SiGe3 (space group P-4m2, No. 115) by DFT-r2SCAN → lowest zone-centre optic mode frequency (negative when imaginary) 96.27 cm-1
Pb6S5Se (space group C2/m, No. 12) by DFT-HSE06 → calculated Eg (direct) 0.878 eV
Cr4Ga (space group I4/m) by DFT-r2SCAN → electronic DOS in a window of about ±0.2 eV centered on the Fermi energy 0.669 states/eV per atom, arithmetic mean of the Voigt and Reuss shear moduli 129.4 GPa, VRH Young's modulus 329.1 GPa, second-order elastic constant C11 406.7 GPa, second-order elastic constant C12 145.2 GPa, second-order elastic constant C13 162.1 GPa
VSb3S8 (space group R-3m) by r2SCAN+D3(BJ) → ΔHf -0.50 eV/atom
NpF4 (space group I4_1/amd, No. 141) by PBEsol+SOC (remark: doubtful: so small a gap may close between the k-points) → calculated VBM–CBM gap 0.06 eV
Zr4TiN5 (space group C2/m, No. 12) by SevenNet-0 (machine-learned potential) → lowest zone-centre optic mode frequency (negative when imaginary) 112.8 cm-1
KInO2 (space group R-3m, No. 166), in the AgInO2 lattice by DFT-HSE06 → calculated Eg (direct) 2.764 eV
Pb2BO3Br (space group P321, No. 150) by DFT-PBEsol → calculated Eg (direct) 3.345 eV [experiment: band gap = 3.33 eV (UV absorption edge)]
NiAs-type ScTe, sheared by +0.75% between the [1-100] and [11-20] axes by DFT-r2SCAN → mean nearest-neighbour (NN) spacing 2.951 Å, shortest bond length from Sc to its first coordination sphere 2.951 Å, largest Sc–ligand distance in the first coordination shell 2.956 Å
Y3Ni4Pb4 (space group Immm) by DFT-PBEsol → lowest zone-centre optic mode frequency (negative when imaginary) 16.06 cm-1
SiGeC2 (space group P3m1, No. 156) by MS0 → calculated Eg (direct) 3.771 eV
Ga4Al2AsSb5 (space group C2, No. 5) by DFT-PBEsol → direction-averaged hole mass mh (harmonic mean) 0.084 m_0
Ti3C2As (space group P6_3/mmc, No. 194), (10-10) in-plane biaxial strain of -3% by rev-vdW-DF2 → electronic DOS in a window of about ±0.4 eV centered on the Fermi energy 0.383 states/eV per atom
HfV2C (space group Cmcm, No. 63) by DFT-r2SCAN → ΔHf -0.42 eV/atom
HfTaGe (space group I4/mmm, No. 139) by DFT-HSE06 → average volume per atom 18.3 A^3/atom
MgGeTeO6 (space group P312, No. 149) by DFT-r2SCAN → average volume per atom 10.8 A^3/atom